{"compound": "BaCN2", "space_group": "I4/mcm", "method": "r²SCAN", "maximum zone-center phonon frequency without the nonanalytic correction [cm⁻¹]": 2001, "Raman scattering efficiency of the strongest peak in the 120–400 cm⁻¹ range [10⁻⁹ per cm and steradian]": 597.1, "differential Raman cross-section per unit volume summed over all non-LO lines between 120 and 400 cm⁻¹ [10⁻⁹ per cm and steradian]": 1097.8, "area of the most intense Raman band in the 120–400 cm⁻¹ range as a percentage of the full-spectrum area [%]": 49, "measured": "highest zone-centre phonon 1960 cm⁻¹ (tetragonal, powder, FT-IR)"}